We ran MACE-MPA-0 (machine-learned potential) on Ag3Ti [Pm-3m] and found that its bulk modulus is 85 GPa.
When zinc-blende AlP [F-43m] is calculated with RPBE, the bulk modulus is 79 GPa. Experiment gives it a bulk modulus of 95 GPa.
We ran RPBE on B2 AlCo [Pm-3m] and found that its bulk modulus is 169 GPa. When it is measured, the bulk modulus is 162 GPa (CsCl type).
When Sc2TeO6 [R-3] is calculated with MACE-MPA-0 (machine-learned potential), the bulk modulus is 44 GPa.
We ran r²SCAN on wurtzite InSb and found that its bulk modulus is 42 GPa. As measured, InSb (zincblende, F-43m) has a bulk modulus of 46.5 GPa (ultrasonic).
When CdMnTe2 [P3m1] is calculated with PET-OMat-S (machine-learned potential) (remark: not the ground state), the bulk modulus is 36 GPa. Experiment gives Cd0.5Mn0.5Te (alloy, zincblende, F-43m) a bulk modulus of 40 GPa (ultrasonic).
We ran PBEsol on K4Ag2AsBi [Amm2] and found that its bulk modulus is 20 GPa.
When 3C-Ag is calculated with optB88-vdW, the bulk modulus is 89 GPa. Experiment gives Ag (Fm-3m) a bulk modulus of 101 GPa.
We ran SevenNet-l3i5 (machine-learned potential) on ErCu2Y [Fm-3m] and found that its bulk modulus is 71 GPa.
When FeCo2Si [Fm-3m] is calculated with PBE, the bulk modulus is 203 GPa.
When Ni2Ir3Fe [P3m1] is calculated with PET-OMat-S (machine-learned potential), the bulk modulus is 270 GPa.
When Ni5CuFe2 [Pmmm] is calculated with SevenNet-0 (machine-learned potential), the bulk modulus is 166 GPa.
We ran PET-OMAD-S (machine-learned potential) on Pt2Cd [Fd-3m] and found that its bulk modulus is 183 GPa.
We ran PET-OMat-S (machine-learned potential) on TlAlPAs [Pmm2] and found that its bulk modulus is 57 GPa.
We ran PET-OMat-S (machine-learned potential) on Co2Pd2GeSi3 [Pm] and found that its bulk modulus is 159 GPa.
When Ti4GaAl3 [Pmmm] is calculated with MACE-MPA-0 (machine-learned potential), the bulk modulus is 124 GPa.